CsCN3O6 (P21/c): theory against experiment

Volume. Calculations give 14.64 Å³/atom with r2SCAN. Experiment gives 14.37 Å³/atom (163 K, diffraction).